DFT results

[DFT-PBEsol] ScReC2 (P63/mmc): cell volume per atom = 10.6 Å³/atom
[EAM (force field)] NiPd (R3̄m, rhombohedral): cell volume per atom = 13.2 Å³/atom
[PET-OMAD-S (machine-learned potential)] V2CN (R-3m): cell volume per atom = 8.6 Å³/atom
[DFT-PBEsol] WMo₅ (P2/m, monoclinic), uniaxial [100] strain of -1%: cell volume per atom = 15.4 Å³/atom
[DFT-PBEsol] NaYNi₄Si₂ (P6̄m2, hexagonal): cell volume per atom = 16.1 Å³/atom
[EAM (force field)] Ni₃Fe (Pmmn, orthorhombic): cell volume per atom = 10.5 Å³/atom; vs measured: Ni3Fe (Pm-3m): volume = 11.14 Å³/atom (diffraction)
[MACE-MPA-0 (machine-learned potential)] ZnHg₄S₅ (I4̄m2, tetragonal): cell volume per atom = 25.6 Å³/atom
[DFT-PBEsol] W2TeO9 (P4/mmm): cell volume per atom = 13.7 Å³/atom
[rev-vdW-DF2] lead metastannate (P4mm, tetragonal): cell volume per atom = 14.0 Å³/atom; vs measured: PbSnO3 (Fd-3m): volume = 15.39 Å³/atom (diffraction)
[DFT-PBE] TiZrO4 (R-3m), at 3 GPa: cell volume per atom = 10.2 Å³/atom
[DFT (r2SCAN)] hexagonal diamond Si (P63/mmc): cell volume per atom = 20.1 Å³/atom; vs measured: Si (Fd-3m): volume = 20.02 Å³/atom (300 K, diffraction)
[PET-MAD-S 1.6 (machine-learned potential)] GaAlN₂ (R3m, rhombohedral), (0001)-plane biaxial strain: +2%: cell volume per atom = 11.3 Å³/atom
[CHGNet 0.3.0 (machine-learned potential)] C15 YFe2 (Fd-3m): cell volume per atom = 16.1 Å³/atom
[DFT-PBE] CdHgZn₂S₄ (P3m1, trigonal), (0001)-plane biaxial strain: -3%: cell volume per atom = 22.3 Å³/atom
[DFT-PBEsol] 2H-AuAlO2 (P63/mmc), -0.5% biaxial strain in the (0001) plane: cell volume per atom = 11.1 Å³/atom
[DFT (LDA)] Zn₄Ta₂O₉ (P3̄c1, trigonal): cell volume per atom = 10.6 Å³/atom